Computed values

cubic MgPbF6 (space group #225) / MS0 / volume: 17 Å^3/atom [experiment: MgPbF6 (R-3): volume 13.88 Å³/atom (diffraction)]